Calculations on a 2D sheet of ordered GeS0.5Se0.5 (+1% biaxial strain in its plane) with DFT (PBEsol) yield an electron affinity χ of 3.43 eV.
With PW91, we obtain for MoSeTe (R3m) (+3% shear strain between [1-100] and [0001]) (remark: doubtful) a conduction-band effective mass of 0.53 m0.
Calculations on SnSi3C2Ge2 (Pmm2) with DFT (PBEsol) yield an atomic volume of 16.3 Å³/atom.
With DFT (PBE), we obtain for SnSSe (I212121) a calculated E_g (direct) of 1.571 eV.
With DFT (PBE), we obtain for 4H-SiC (+3% uniaxial strain along [0001], other dimensions held) (remark: without LO-TO splitting) an ω_max(Γ) of 846 cm-1. In the lab, unstrained SiC (3-layer polytype, F-43m) shows a highest zone-centre phonon of 795 cm⁻¹ (Raman).
Calculations on Pb2TiNbSe6 (P-3m1) with DFT (PBE) (remark: without LO-TO splitting) yield an ω_max(Γ) of 287 cm-1.
With PBE0@PBE, we obtain for ferroelectric LiNbO3 (R3c) a calculated electronic band gap of 6.15 eV. As measured, it has a band gap of 4.0 eV (trigonal).
With AM05, we obtain for NbP (I41md) (-1.5% biaxial strain in the (110) plane) an atomic volume of 15.1 Å³/atom.
Calculations on Pb2ZrTiO6 (Pmm2) (+1.5% uniaxial strain along [100]) with DFT (PBEsol) (remark: doubtful) yield a conduction-band effective mass of 0.99 m0.
Calculations on Ba3TiSn2O9 (P-3m1) with DFT (PBE) (remark: doubtful: it includes the strain energy of another functional's geometry) yield an E_f of -2.47 eV atom⁻¹.
Calculations on ordered MoSe1.75Te0.25 (Pm) (+4.5% biaxial strain in the (001) plane, other dimensions held) with PBE+D3(BJ) yield a calculated electronic band gap of 0.33 eV.
Calculations on rock-salt LiCl (+2.4% biaxial strain in the (110) plane, other dimensions held) with DFT (PBEsol) yield a conduction-band effective mass of 0.46 m0.
Calculations on Ni3Cu4 (C2/m) (+0.5% uniaxial strain along [010]) with PET-OMat-S (machine-learned potential) yield an atomic volume of 11.3 Å³/atom.
Calculations on In2GaAlN4 (P21) with HSE06 hybrid DFT yield a calculated E_g (direct) of 1.914 eV.
Calculations on a 2D sheet of BaSnO2 (on the lattice of PbSnO2) with DFT (PBEsol) yield an average nearest-neighbour interatomic distance of 2.207 angstrom, a thickness d from the bottommost to the topmost atom of 2.787 angstrom and a Ba-site bond length averaged over the 4 nearest neighbours of 2.462 angstrom.
With PBE+U, we obtain for ZnGa2Se4 (Ama2) a calculated electronic band gap of 0.92 eV. In the lab, ZnGa2Se4 (phase not stated) shows a band gap of 2.2 eV (298 K, approximate; structure uncertain).
Calculations on ordered Ta0.5Nb0.5N (Amm2) (-1% uniaxial strain along [100]) with r2SCAN meta-GGA yield a lattice parameter a of 5.556 angstrom, a b-axis lattice constant of 2.968 angstrom, a c-axis lattice parameter of 15.41 angstrom, a ρ of 11.84 g/cm³, an average nearest-neighbour interatomic distance of 2.193 angstrom and a min. N–1NN distance of 2.183 angstrom.
Calculations on GaCCl (P-3m1) with rev-vdW-DF2 yield an atomic volume of 15.5 Å³/atom.
With MACE-MPA-0+D3(BJ) (machine-learned potential), we obtain for In3ScO6 (R3) (-2.25% biaxial strain in the (0001) plane) an atomic volume of 12.4 Å³/atom.
Calculations on Hg2CuSn (Fm-3m) (on the lattice of Rh2CuSn) with DFT (PBEsol) yield a mean density of states in a window of roughly ±0.2 eV centred on E_F of 0.423 states/eV per atom and an average Fermi velocity of 10.98 10⁵ m/s.
Calculations on ordered Ba0.5Sr0.5ZrO3 (P4/mmm) (+4.5% shear strain between [100] and [001]) with rigid-ion Morse (force field) yield an E_strain of 6.987 meV/atom and a τ_shear of 3.423 GPa.
With DFT (PBE), we obtain for ScGaP2O8 (P-4) (+2% biaxial strain in the (001) plane, other dimensions held) (remark: doubtful) a directionally averaged hole effective mass (harmonic mean) of 4.553 m0.
With PBE+D3(BJ), we obtain for 1T-SnSe2 (P-3m1) (at 8 GPa) a volume strain ε_V of -13.93 %.
Calculations on HfNb3Se5O3 (Pmm2) with SevenNet-l3i5 (machine-learned potential) yield an atomic volume of 20.4 Å³/atom.
With DFT (PBEsol), we obtain for CuV2S4 (Fd-3m) (at 6 GPa) a magnetic moment of 0.00 μ_B/atom.
With LAK, we obtain for HfNbSi4 (Amm2) (remark: doubtful: it includes the strain energy of another functional's geometry) an E_f of -0.35 eV atom⁻¹.
Calculations on Nb3N2 (R-3m) (+1% biaxial strain in the (0001) plane) with PET-MAD-S 1.6 (machine-learned potential) yield an atomic volume of 12.7 Å³/atom.
Calculations on Ni3Sn4 (C2/m) (+1% uniaxial strain along [010]) with PET-MAD-S 1.6 (machine-learned potential) yield an atomic volume of 17.8 Å³/atom. Experimentally, unstrained Ni3Sn4 (C2/m) has a volume of 17.86 Å³/atom (diffraction).
Calculations on ordered W0.5Mo0.5O3 (Pmm2) with DFT (PBE) yield an atomic volume of 14.4 Å³/atom.
Calculations on LiLaV2O7 (I-4m2) (+3% uniaxial strain along [110]) with r2SCAN meta-GGA yield an avg. transverse strain ε_T of -1.363 %.
With DFT (PBEsol), we obtain for HgCd2S2Se (P3m1) a ρ of 6.015 g/cm³, an average nearest-neighbour interatomic distance of 2.550 angstrom, a lattice parameter a of 4.198 angstrom, a c-axis lattice parameter of 10.28 angstrom and a Cd-site bond length averaged over the 4 nearest neighbours of 2.578 angstrom.
With DFT (PBEsol), we obtain for Mn2As (P4/nmm) (spins ferromagnetic) a lattice parameter a of 3.555 angstrom, a c-axis lattice parameter of 6.250 angstrom, a ρ of 7.771 g/cm³ and an average nearest-neighbour interatomic distance of 2.407 angstrom. In experiments on Mn2As (tetragonal, P4/nmm), a = 3.78 Å (powder, 298 K, x-ray diffraction).